DFT results

Crystal & Space group & Case & Functional & Remark & Result & experiment \\
\hline
gallium aluminum sulfide (GaAlS3) & - & neutral Ga-on-Al antisite defect in a sheet, supercell of 20 atoms & HSE12s & - & computed widest gap near the Fermi level 3.430 eV; computed gap between filled and empty levels 3.430 eV & - \\
strontium magnesium oxide (SrMg2O3) & Immm & (100) slab, film 6.7 angstroms in thickness & r²SCAN & - & ionization potential 4.62 eV & - \\
Ge2Bi3SbTe8 & P1 & neutral Ge-on-Te antisite (site 8 of 8), 28-atom cell, from the pure elements & HSE & doubtful: it includes the strain energy of another functional's geometry & defect formation energy 2.17 eV & - \\
nickel bismuth fluoride (NiBi2F8) & C2/m & - & r2SCAN+rVV10 & not the ground state & energy of formation -2.45 eV per atom & - \\
MnSbSe2Br & Pnma & (010) surface, 7.9 Å film & r2SCAN+rVV10 & not the ground state & electron affinity 4.10 eV & - \\
Ni4Pd2RuFeB4 & Amm2 & - & GGA-PBEsol & - & energy of formation -0.15 eV per atom & - \\
V3WSeTe7 & R3m & neutral Se-on-Te antisite defect (site 7 of 7), supercell of 36 atoms & PBEsol+DMFT & - & largest lasting moment of a d shell in the paramagnet 0.795 μB; largest instantaneous moment of a d shell 1.998 μB & - \\
AuGeTe4 & - & (100) film, approximately 10 Å thick, indexed in the unit cell of the ordered structure & optB88-vdW & - & density of states within about 0.2 eV of the Fermi level 0.631 states/eV per atom & - \\
Sr-Au-Ga compound SrAu2Ga2 & Cmme & Al substitutional on Ga (5-fold site), 1 in every 12 substituted & r²SCAN & - & substitution energy -0.18 eV & - \\
barium strontium tin telluride (Ba3Sr3Sn2Te8) & Pm & - & PET-OMAD-S (machine-learned potential) & - & transverse speed of sound in a polycrystal 1.772 km/s; elastic Debye temperature 175.3 K & - \\
Zr-Fe compound Zr3Fe & P4/mmm & (110) slab, film 6.8 angstroms in thickness & PBEsol+DMFT & - & largest lasting moment of a d shell in the paramagnet 0.496 μB; largest instantaneous moment of a d shell 1.831 μB; mass enhancement of the quasiparticles 1.231 & - \\
Ga8As7Sb & Pm & - & GW (G0W0 from HSE06) & - & computed widest gap near the Fermi level 1.157 eV; computed gap between filled and empty levels 1.157 eV & - \\
RuLaNAs & P4/nmm & neutral missing N atom, supercell of 32 atoms & HISS & - & density of states within about 0.4 eV of the Fermi level 0.292 states/eV per atom & - \\
sodium lutetium chloride (Na3LuCl6) & R-3 & (11-20) slab, film 14.0 angstroms in thickness & HSE & - & electron affinity 2.06 eV & - \\
Pb2BiLa3Sn2O12 & R3 & - & MACE-MPA-0+D3(BJ) (machine-learned potential) & - & volume 16.0 Å³ per atom & - \\
CaZn2AlSi & I-4m2 & (100) surface, 10.0 Å film & PET-OMAD-S (machine-learned potential) & - & surface energy 0.91 J/m² & - \\
LaTaN2O & Pmc21 & Lu substituting for La (8-fold site), 1 in 8 & GGA-PBEsol & - & substitution energy 0.47 eV & - \\
Fe2BiSbO8 & Immm & - & GGA-PBEsol & not the ground state & density of states within about 0.4 eV of the Fermi level 0.460 states/eV per atom; spin polarisation near the Fermi level -45.04 %; largest spin moment on one atom 1.960 μB & - \\
cesium platinum fluoride (CsPtF6) & R-3m & - & HSEsol+SOC & - & density of states within about 0.2 eV of the Fermi level 0.692 states/eV per atom & - \\
V2Ba3O3S4 & P63 & Sc substitutional on vanadium (3-fold site), 1 in every 4 substituted & r²SCAN & - & density of states within about 0.4 eV of the Fermi level 0.164 states/eV per atom; spin polarisation near the Fermi level 83.39 %; net spin moment of the cell 1.999 μB; largest spin moment on one atom 1.231 μB & - \\
VMn & Pm-3m & - & r²SCAN & - & lattice constant a 2.856 Å; density 7.545 g/cm³; mean distance to the nearest neighbour 2.474 Å; mean distance from Mn to its 8 nearest neighbours 2.474 Å & a = 2.904 Å (powder, X-ray Debye-Scherrer) \\
B2 CoAl & Pm-3m & - & GGA-PBEsol & - & density of states within about 0.4 eV of the Fermi level 0.514 states/eV per atom & - \\
Sc-Co-Cu-In compound ScCoCuIn & F-43m & neutral In-on-Cu antisite defect, 32-atom cell, chemical potentials of the pure elements & BEEF-vdW & doubtful: it includes the strain energy of another functional's geometry & defect formation energy 1.49 eV & - \\
Hf-Pd-Al compound HfPd8Al2 & Immm & neutral missing Al atom, supercell of 33 atoms & r2SCAN+SOC & - & density of states within about 0.4 eV of the Fermi level 0.354 states/eV per atom & - \\
hafnium titanium telluride (Hf5TiTe6) & P-62m & - & HSE & - & computed band gap 0.00 eV & - \\
In2SeS & P63mc & sheet, 4 layers & r2SCAN+D3(BJ) & - & computed band gap 1.30 eV & - \\
Zn5S2SeTe2 (11-20) surface & R3m & film 6.0 angstroms in thickness & r²SCAN & - & ionization potential 5.86 eV & - \\
Bi3SbS2Te4 & Pm & sheet, 2L & HSE06+D3 & - & cleavage energy 0.27 J/m² & - \\
Ba-Pb compound BaPb3 & - & (0001) film, thickness ≈ 14 Å, In substituted for the outermost Pb & HISS & - & computed band gap 0.00 eV & - \\
IrInO4 & P2/c & (001) surface, 7.9 Å film & LDA (VWN) & - & computed band gap 0.00 eV & - \\
Cd3PbSe2Te2 & Cm & Sb substitutional on Se (4-fold site), 1 in every 8 substituted & N12 & doubtful: it includes the strain energy of another functional's geometry & substitution energy 1.58 eV & - \\
V-Mn-Co compound VMn2Co & Fm-3m & (110) slab, film 6.0 angstroms in thickness & PBEsol+DMFT & - & largest lasting moment of a d shell in the paramagnet 3.092 μB; largest instantaneous moment of a d shell 3.384 μB & - \\